Ti3In2Al (P4/mmm) / AM05 / density of states within about 0.2 eV of the Fermi level: 0.972 states/eV per atom
BaMgCu2P2 (P-3m1), +0.5% biaxial strain in the (11-20) plane / PBEsol / density of states within about 0.2 eV of the Fermi level: 0.112 states/eV per atom / energy relative to the unstrained cell: 0.451 meV/atom / mean in-plane stress, positive in tension: 0.775 GPa
ScIr₂In (P4/mmm, #123) / HISS+SOC / density of states within about 0.2 eV of the Fermi level: 0.132 states/eV per atom
W₃Pt₆CoCu₂ (Cmmm, #65) / optB88-vdW (remark: doubtful: it includes the strain energy of another functional's geometry) / formation energy: -0.2 eV/atom
Fe₃Ga (Immm, #71), +1% [010] uniaxial strain / r²SCAN / longest distance from Fe to its first shell of neighbours: 3.042 Å / mean transverse strain: -0.311 %
cristobalite-type AlPO₄ (I4̄, #82), (001) plane strained biaxially by -1% / HSE06 / volume: 16 Å³/atom [expt.: unstrained AlPO4 (P3221): volume 12.88 Å³/atom (298 K, diffraction)]
TiTaMoIr (F4̄3m, #216) / LDA / density of states within about 0.2 eV of the Fermi level: 0.333 states/eV per atom / mean Fermi velocity: 4.522 10⁵ m/s
AlPN₂ (P4̄m2, #115) / PBEsol / density of states within about 0.2 eV of the Fermi level: 0.237 states/eV per atom
Cd₄HgSeTe₄ (R3m, #160) / HSE06 / density: 6.050 g/cm³ / mean distance to the nearest neighbour: 2.784 Å / lattice constant a: 4.584 Å / lattice constant c: 56.09 Å / mean distance from the Hg site to its 4 nearest neighbours: 2.827 Å
L12 Al₃Y / SCAN / volume: 19 Å³/atom
MgGa2 (P6/mmm) / HSE06 / density of states within about 0.2 eV of the Fermi level: 0.253 states/eV per atom / mean Fermi velocity: 15.40 10⁵ m/s
Sr₂MoH₂ (Fmmm, #69) / HSE06 / density of states within about 0.4 eV of the Fermi level: 0.401 states/eV per atom / spin polarisation near the Fermi level: -15.01 % / highest zone-centre vibration of the computed cell: 953.2 cm⁻¹ / largest spin moment on one atom: 4.338 μB